Simulation summary

When Ge (Fd-3m) at ambient pressure is measured, the volume is 22.64 Å³/atom (298 K, diffraction). SevenNet-0 (machine-learned potential) gives 4H-Ge (space group P63/mmc) (at 1.5 GPa) an atomic volume of 23 Å³ per atom. r2SCAN meta-GGA gives magnesium acetylide (space group #15) an atomic volume of 12 Å³ per atom.